DFT-PBEsol gives Ir$_2$MnPr$_2$ (space group No. 12) a heat of formation of -0.45 eV per atom.

r2SCAN+rVV10 gives ClMnMoS$_4$ (space group No. 129) a lowest optical phonon frequency at Γ (imaginary shown as negative) of -74.54 cm⁻¹.

r2SCAN-L predicts that Cr$_5$Ta$_4$Ti (space group No. 123) has a DOS within ~0.2 eV of E$_F$ of 1.331 states/eV per atom.

PET-OMat-S+D3(BJ) (machine-learned potential) gives C8H6N2S6 (space group P21/c) (remark: doubtful: it relaxed to a cell whose proportions differ from the given one's by over 8%) an atomic volume of 13.0 Å³ per atom. Experimentally, it has a volume of 13.60 Å³/atom (150 K, diffraction).

DFT-r2SCAN predicts that Sr2CaPBi (space group P4/mmm) has an electron effective mass m* of 0.05 m_0.

DFT-PBEsol predicts that Co$_8$Ir$_2$NiPt (space group No. 5) has a unit-cell edge length a of 8.392 Å, a b lattice parameter of 7.623 Å, a cell parameter along the c axis of 4.401 Å, a mass density of 13.30 g/cc, a ⟨d$_{NN}$⟩ of 2.477 Å and a β (conventional cell) of 100.1 °.

DFT-r2SCAN predicts that BCCu$_2$In$_2$Rh$_4$ (space group No. 139) (+4.5% shear strain between [110] and [001]) has a ⟨d$_{NN}$⟩ of 2.166 Å, a shortest Cu–neighbor distance in the first coordination shell of 1.974 Å and a longest Cu–neighbour distance in the first coordination sphere of 2.045 Å.

DFT-PBEsol gives CNTaV (space group No. 166) an atomic volume of 9.8 Å³ per atom.

PBEsol+DMFT predicts that AlCoMn (space group No. 107) has a largest long-lived d-shell local moment in the paramagnetic state of 2.315 μ_B and a largest instantaneous d-electron local moment of 2.846 μ_B.

r2SCAN+D3(BJ) gives NbRe$_3$Se$_6$Te$_2$ (space group No. 156) a mass density of 8.621 g/cc, a ⟨d$_{NN}$⟩ of 2.561 Å, a unit-cell edge length a of 3.470 Å, a cell parameter along the c axis of 25.50 Å and an average nearest-neighbor distance at the 6-coordinate Re site of 2.568 Å.

DFT-PBEsol gives PbHfO3 (space group Ima2) an atomic volume of 14.9 Å³ per atom. In experiments on PbHfO3 (Pbam), the volume is 14.10 Å³/atom (100 K, diffraction).

PET-OMAD-S (machine-learned potential) predicts that Cd$_2$S$_2$SnTe (space group No. 164) has a heat of formation of -0.41 eV per atom.